At the PBE level, PbSi2Ge3 (1 0 0) [I-4m2, No. 119] (6.2 Å thick film) shows an average nearest-neighbor distance ⟨d_NN⟩ of 2.532 Å, a film thickness (nucleus to nucleus) of 4.677 Å and a shortest interatomic distance of 2.424 Å.
At the HSE06@PBE level, Ga2InPAs2 (1 0 0) [Imm2, No. 44] (4.0 Å thick film) shows a computed minimum direct band gap of 2.153 eV.
According to r2SCAN, a neutral Pd self-interstitial (Pd_i) in PdBi [P63/mmc, No. 194] (supercell size: 32 atoms) has an electronic density of states near the Fermi level (within about 0.4 eV) of 0.457 states/eV per atom.
According to PBEsol, V2GaAlSe8 [C2, No. 5] has a mixing enthalpy with respect to I-4 GaVSe4 and I-4 AlVSe4 of -0.165 meV per atom.
At the MACE-MPA-0 (machine-learned potential) level, Ga4P2AsSb [P3m1] shows an elastic stiffness constant C44 of 31.06 GPa, a Hill-averaged Poisson ratio of 0.281 and a Vickers hardness predicted by an empirical model of 5.036 GPa.
At the HSE06@PBE level, O substituting for Cl (site 2 of 4) in BaMgF2Cl2 [Cm] (1 in 8) shows a computed E_gap (HOMO-LUMO) of 3.574 eV, a total spin magnetic moment of the cell of 1 μ_B and a highest spin moment of any atom of 0.444 μ_B.
According to r2SCAN, PdAgLiH2 [Cmcm, No. 63] (remark: doubtful) has an average Li nearest-neighbor distance of 2.096 Å.
At the LDA level, a nanosheet of PtSnS4 [P2/m, No. 10] (3 monolayers) shows an ionization potential (IP) of 6.1 eV.
According to PBE0@PBE, BiBr3 [P-31m, No. 162] has a computed max. energy gap near E_F of 4.017 eV and a computed E_gap (HOMO-LUMO) of 4.017 eV.
At the AM05 level, a neutral Cu interstitial defect (Cu_i) in Si3CGe2 [P3m1, No. 156] (supercell size: 36 atoms) shows a computed E_gap (HOMO-LUMO) of 0.000 eV.
At the r2SCAN+D4 level, a nanosheet of CdCl2 [R-3m, No. 166] (4 monolayers) shows an ionization potential (IP) of 8.3 eV.
At the LDA level, a sheet of SnGeS2 [Pmc21] (2 layers) shows a reciprocal of the direction-averaged inverse hole effective mass of 0.329 m0.
According to PBE, ilmenite-type LiNbO3 [R-3] has a unit-cell edge length a of 5.245 Å, a cell parameter along the c axis of 14.45 Å, a ρ of 4.278 g/cm3, an average nearest-neighbor distance ⟨d_NN⟩ of 1.948 Å and a shortest interatomic distance of 1.893 Å. When it is measured, a = 5.212, c = 14.356 Å (diffraction). When LiNbO3 (R3c) is measured, the density is 4.64 g/cm³ (298 K).
At the HSE06@PBE level, HgCdS2 (11-20) [R3m, No. 160] (8.3 Å thick film) shows an ionization potential (IP) of 6.4 eV.
At the r2SCAN level, Cr2NiTe4 (0 0 1) [C2/m, No. 12] (11.9 Å thick film) (remark: doubtful: it includes the strain energy of another functional's geometry) shows a surface formation energy of 0.9 J/m².
According to PBE, Sn at the Al position (Sn_Al) in wurtzite AlP [P63mc, No. 186] (Sn doping level: 5.56%) has a computed max. energy gap near E_F of 1.542 eV and a computed E_gap (HOMO-LUMO) of 0.000 eV. As measured, undoped AlP (cubic, F-43m) has a band gap of 2.42 eV.
According to HSE06, the (11-20) surface of Li3LaPSb [P3m1] (8.9 Å film) has a computed minimum direct band gap of 1.430 eV.
According to PBEsol, 3C-SiC (1 1 0) [F-43m, No. 216] (H-terminated 9.3 Å slab) has an ionization potential (IP) of 5.1 eV.
At the r2SCAN level, AlSc2YN4 [P2/m, No. 10] shows a volume of 12 Å^3/atom.
According to PBEsol, a neutral H interstitial in GeSiC2 [P3m1] (36-atom cell) has a total spin magnetic moment of the cell of 1 μ_B and a highest spin moment of any atom of 0.055 μ_B.
According to HSE06@PBE, K2NiF4-type SnBa2O4 (0 0 1) (19.9 Å thick film) has a computed E_g of 4.0 eV.
According to LDA, N at the C position (N_C) in Al2CS [R3m, No. 160] (at a (0001) biaxial strain of -2% (ordered structure's axes), site fraction 1/7) (remark: doubtful) has a total spin magnetic moment of the cell of 0.003 μ_B and a highest spin moment of any atom of 0.000 μ_B.
At the PBE level, neutral Pt on the Si site (Pt_Si) in PdPtSi [I-4m2, No. 119] (+3% biaxial strain in the (001) plane, 24-atom supercell) shows an electronic density of states near the Fermi level (within about 0.4 eV) of 0.427 states/eV per atom.
According to PW91, BiSbSe3 (1 0 0) [Pnma, No. 62] (11.6 Å thick film) has an electron affinity (EA) of 4.4 eV.
According to r2SCAN, the (100) surface of SiGe [Iba2] (6.8 Å film, hydrogen-capped) has an ionization potential (IP) of 4.4 eV.
At the PET-MAD-S 1.6 (machine-learned potential) level, Sc at the Zr position (Sc_Zr) (site 1 of 2) in TiZr2HfSi4 [Pm, No. 6] (1 out of 8) shows a substitution energy of 0.3 eV.
According to WC, Bi at the Ti position (Bi_Ti) in a sheet of TiZrHfSe6 (1 out of 4) has an E_vac − E_F of 5.7 eV.
According to PBE, the (11-20) surface of WC-type TaC [P-6m2] (7.6 Å film) has an E_vac − E_F of 4.0 eV. As measured, TaC (Fm-3m) has a work function of 3.7 eV (in vacuum, approximate).
According to r2SCAN, Cu at the Cd position (Cu_Cd) (site 4 of 5) in Cd5MgTe6 [P3m1, No. 156] (1 out of 15) has a unit-cell edge length a of 4.588 Å, a cell parameter along the c axis of 22.62 Å, a mean dopant–neighbour distance over the 4 closest atoms of 2.603 Å and a volume change per atom of -1.921 %.
At the LDA level, a substitutional Ag dopant (Ag_Mg) in α-Mg (1 out of 36) shows an electronic density of states near the Fermi level (within about 0.4 eV) of 0.386 states/eV per atom.
According to r2SCAN, CrTi3N4 [P4/mmm, No. 123] has an electronic density of states near the Fermi level (within about 0.4 eV) of 0.374 states/eV per atom, a spin polarization P close to the Fermi level of -0.28 % and a highest spin moment of any atom of 2.693 μ_B.
According to PBEsol, TaNbN2 [P-6] has a unit-cell edge length a of 5.187 Å and a cell parameter along the c axis of 5.786 Å.